DFT results

According to GGA-PBEsol, monoclinic Au2AgPt (P2/m) has a D(E) averaged from about 0.4 eV below to about 0.4 eV above EF of 0.389 states/eV per atom.
According to GGA-PBEsol, cubic Ba3GeS4 (Pm-3m) has a me* of 0.21 m₀.
According to rVV10, hexagonal TaMoS4 (P-6m2) has a ΔEf of -1.05 eV per atom.
At the GGA-PBE level, tetragonal TaScSr2O6 (P4/mmm) (remark: doubtful) shows a me* of 0.43 m₀.
According to PET-OMat-S (machine-learned potential), trigonal WHfB (P3m1) (on the lattice of HfWC) has an arithmetic mean of the Voigt and Reuss shear moduli of 86.74 GPa, a VRH-averaged elastic modulus E of 231.6 GPa, an elastic stiffness constant C11 of 404.9 GPa, an elastic stiffness constant C12 of 148.2 GPa, an elastic stiffness constant C13 of 153.5 GPa and an elastic stiffness constant C33 of 385.3 GPa.
According to PET-MAD-S 1.6 (machine-learned potential), TaNbC2 (P-6) (+2.4% biaxial strain in the (0001) plane) has a mean atomic volume of 12.7 Å3/atom.
According to GFN1-xTB (tight binding), trigonal ordered Ga0.5Al0.5As (P3m1) (-1% biaxial strain in the (0001) plane) has an E_strain of 1.955 meV per atom and an avg. in-plane stress (+ = tension) of -1.406 GPa.
At the HSE level, HfPtS4 (P2/m) (+2% biaxial strain in the (100) plane, other dimensions held) shows a calculated VBM–CBM gap of 1.30 eV.
At the r2SCAN+rVV10 level, Ge2Ga2Te5 (P-3m1) (-2.4% biaxial strain in the (0001) plane) (remark: doubtful) shows an E_strain of 10.25 meV per atom.
At the GGA-PBE level, PbFBr (P4/nmm) (on the lattice of PbFCl) shows a total (electronic + ionic) dielectric constant of 30.0.
At the PBE+D3(BJ) level, monoclinic PtHfS2Se2 (P2/m) shows a hole effective mass (harmonic mean over directions) of 0.510 m₀.
At the GGA-PBE level, monoclinic ordered AlTa0.5Nb0.5O4 (Cm) (+3.6% biaxial strain in the (001) plane) shows a calculated min. direct gap of 3.661 eV.
At the PET-OMat-S+D3(BJ) (machine-learned potential) level, trigonal ordered WS1.75Se0.25 (P3m1) (+0.8% biaxial strain in the (0001) plane) shows a mean atomic volume of 18.1 Å3/atom.
When TiO2 (P42/mnm) is measured, the formation enthalpy is -912 kJ/mol (rutile, 298 K). At the LDA level, rutile TiO2 shows a ΔEf of -3.38 eV per atom.
When CsBr (Pm-3m) is measured, the band gap is 7.3 eV. At the GW (G₀W₀@LDA) level, B1 CsBr shows a calculated VBM–CBM gap of 6.76 eV.
Experimentally, Al7Au3Lu (R-3c) has a volume of 17.52 Å³/atom (diffraction). According to GGA-PBE, rhombohedral Al7Au3Lu (R-3c) has a mean atomic volume of 18.0 Å3/atom.